Task: estimate the GGA-PBEsol result for orthorhombic Ba2SrCaP2O [Cmme].
Answer: calculated bandgap energy 0.44 eV

Task: estimate the r²SCAN result for SrCuO6I [P-31c] (-2% biaxial strain in the (0001) plane).
Answer: out-of-plane strain normal to (0001) 1.934 %

Experiment gives C6H6 (P21/c) at ambient pressure a volume of 8.58 Å³/atom (296 K, diffraction).
Task: estimate the rVV10 result for monoclinic benzene (C6H6) [P21/c] (at 1 GPa).
Answer: volume per atom 8.5 Å³ per atom

Q: What does r²SCAN-L give for rhombohedral Pd3TeSe5 [R3] (lattice parameters set to Pt3TeSe5 values)?
A: The density of electronic states g(E) within roughly 0.2 eV on either side of the Fermi level is 0.396 states/eV per atom.

Task: estimate the rev-vdW-DF2 result for monoclinic ordered LiAlSe1.5Te0.5 [Pm].
Answer: enthalpy of formation -0.84 eV per atom

Task: estimate the GGA-PBEsol result for trigonal Al6As5Sb [P3m1] (remark: without LO-TO splitting).
Answer: highest optical phonon frequency at Γ 381 cm⁻¹

Task: estimate the PET-MAD-S 1.6 (machine-learned potential) result for trigonal TaTiPtAl3 [P-3m1] (25% unlike-species pairs, P-3m1 ordering).
Answer: energy difference ΔE with respect to the P63mc ordered configuration -1.456 meV atom⁻¹

Q: What does r²SCAN give for tetragonal NbFeGa5 [P4/mmm] (lattice parameters set to ZrFeGa5 values)?
A: The calculated bandgap energy is 0.00 eV.

Q: What does EAM (force field) give for cubic Ta7Co [Pm-3] (+1.5% biaxial strain parallel to (001))?
A: The volume per atom is 18.1 Å³ per atom.

Q: What does BLYP give for tetragonal Ca2Au5Al2 [P4/mmm] (-1% biaxial strain parallel to (100))?
A: The energy relative to the unstrained structure is 0.257 meV atom⁻¹ and the avg. in-plane stress (+ = tension) is -0.535 GPa.

Q: What does r²SCAN give for orthorhombic La2SbSe [Imma]?
A: The enthalpy of formation is -1.90 eV per atom.

Task: estimate the HSE12s result for monoclinic SiMnSe4 [C2/m].
Answer: calculated bandgap energy 0.00 eV

Experiment gives unstrained SnO2 (P42/mnm) a band gap of 3.5 eV (approximate).
Q: What does HSE give for rutile SnO2 [P4_2/mnm] (-1.5% biaxial strain parallel to (100))?
A: The calculated minimum direct energy gap is 3.092 eV, the mh* (harmonic average over directions) is 1.424 mₑ, the energy relative to the unstrained structure is 5.355 meV atom⁻¹ and the avg. in-plane stress (+ = tension) is -4.535 GPa.

Q: What does GGA-PBEsol give for SrZrBiSbO8 [Cm]?
A: The enthalpy of formation is -2.02 eV per atom.

Task: estimate the r²SCANh result for trigonal In6AsP5 [P31m].
Answer: calculated bandgap energy 1.45 eV

Q: What does vdW-DF3-opt1 give for cubic Pb2AlNbO6 [Fm-3m]?
A: The calculated bandgap energy is 2.57 eV.

Q: What does DD-r²SCANH give for orthorhombic CaZrO3 [Pnma]?
A: The calculated minimum direct energy gap is 6.483 eV.

Task: estimate the HSE12 result for triclinic Co4FePtNi12 [P-1] (+1% uniaxial deformation along [100]).
Answer: density of electronic states g(E) within roughly 0.4 eV on either side of the Fermi level 0.179 states/eV per atom, spin polarization around the Fermi energy 6.96 % and largest on-site spin moment 3.411 μ_B

Q: What does PBEsol+SOC give for Sr3Bi2 [R-3c] (remark: doubtful: the gap is so narrow that the bands may be inverted)?
A: The average electron effective mass is 0.07 mₑ.

Task: estimate the MACE-MPA-0 (machine-learned potential) result for trigonal Pd3In2 [P-3m1] (remark: without LO-TO splitting).
Answer: highest optical phonon frequency at Γ 165 cm⁻¹

Q: What does GGA-PBEsol give for orthorhombic FeCoSi [Pnma]?
A: The longest Co bond length in the first coordination shell is 2.700 Å.

Q: What does LDA give for tetragonal K3OsS4 [I4/mmm] (lattice parameters set to Rb3OsS4 values)?
A: The net magnetization is 0.00 μ_B/atom.

Task: estimate the LAK result for tetragonal RhCuPt3 [I4mm].
Answer: density of electronic states g(E) within roughly 0.2 eV on either side of the Fermi level 0.655 states/eV per atom

Q: What does r²SCAN+rVV10 give for VPtTe4 [P2/m]?
A: The net magnetization is 0.29 μ_B/atom.